formula, space group, system, method, remark, result, measured
Ag3In3Bi2 intermetallic, "Pm, #6", "+2% biaxial strain in the (001) plane, other dimensions held", revPBE, -, electronic density of states near the Fermi level (within about 0.2 eV) 0.396 states/eV per atom, -
VRuO4 (vanadium ruthenium oxide), "Cmmm, #65", on the lattice of NbRuO4, r²SCAN, -, electronic density of states near the Fermi level (within about 0.2 eV) 0.456 states/eV per atom; spin polarisation in the vicinity of the Fermi level -43.25 %; largest atomic spin magnetic moment 1.464 Bohr magnetons, -
WV3O8 (tungsten vanadium oxide), "Pmmm, #47", -, PBE, -, V/N 10.5 Å^3/atom, -
rutile (titanium(IV) oxide), -, +1.5% biaxial strain in the (001) plane, PBEsol, without LO-TO splitting, highest Γ-point phonon frequency 770 1/cm, "unstrained TiO2 (P42/mnm): highest zone-centre phonon = 828 cm⁻¹ (300 K, polarised Raman)"